Simulation summary

| compound | symmetry | system | theory | remark | V/N [Å3/atom] | measured |
|---|---|---|---|---|---|---|
| CuRuZr4 | Cmmm, no. 65 | - | MACE-MPA-0 (machine-learned potential) | - | 19.3 | - |
| NbZrN2 | P-6, no. 174 | - | PBEsol | - | 12.0 | - |
| LaRu2SiAs | I4mm | -0.5% biaxial strain in the (001) plane | r2SCAN | - | 18.1 | - |
| GaAlZnSe4 | I-4, no. 82 | - | PBEsol | - | 23.6 | - |
| TiHfGe2O8 | I-4, no. 82 | at 8 GPa | r2SCAN | - | 9.6 | - |
| SnCsSb | P3m1, no. 156 | - | r2SCAN | - | 41.7 | - |
| Nb2CoSi2 | Immm | - | MACE-MPA-0 (machine-learned potential) | - | 14.2 | - |
| NbHfZr2Se8 | C2/m, no. 12 | - | rVV10 | - | 25.0 | - |
| Co4Mn3Ge | I4/mmm, no. 139 | - | HSE06 | doubtful | 13.1 | - |
| HgNaCsSe2 | I-4m2, no. 119 | - | PET-OMat-S (machine-learned potential) | - | 32.2 | - |
| GaAuZr | F-43m, no. 216 | - | PBEsol | - | 20.1 | - |
| Y2ScPt6Pd3 | C2/m | -0.75% biaxial strain in the (010) plane | SOGGA11 | - | 16.7 | - |
| Al3PSb2 | I-4m2, no. 119 | -3% biaxial strain in the (001) plane | PET-OMAD-S (machine-learned potential) | - | 25.1 | - |
| In3Sc6CdMg2 | C2/m, no. 12 | - | r²SCAN-L | - | 22.2 | - |
| SnGe2SiS8 | P-4 | - | r²SCAN+D3(BJ)-ATM | - | 24.1 | - |
| cadmium cyanamide | R-3m, no. 166 | -1.5% biaxial strain in the (11-20) plane | PET-OMat-S (machine-learned potential) | - | 13.6 | unstrained CdCN2 (R-3m): volume 13.10 Å³/atom (diffraction) |
| Ba2C2Te | C2/m, no. 12 | - | r²SCAN+D3(BJ)-ATM | - | 31.0 | - |
| BaNiSi | P4/nmm | - | MACE-MPA-0 (machine-learned potential) | - | 28.1 | - |
| AlBN2 | R3m, no. 160 | +3% biaxial strain in the (0001) plane | PET-MAD-S 1.6 (machine-learned potential) | - | 8.6 | - |
| Ca3BN3 | P4/mmm, no. 123 | - | r2SCAN | - | 14.6 | volume 14.78 Å³/atom (diffraction) |
| Si | Ia-3 | at 2 GPa | PBEsol | - | 17.5 | Si (Ia-3) at ambient pressure: volume 18.26 Å³/atom (diffraction) |
| Sr3GeO | Imma | - | r2SCAN | - | 25.7 | Sr3GeO (Pnma): volume 25.73 Å³/atom (diffraction) |
| Co2RuScC | P4/mmm, no. 123 | - | MACE-MPA-0 (machine-learned potential) | - | 11.9 | - |
| SrAu2PdGe | Imm2 | - | r2SCAN | - | 21.1 | - |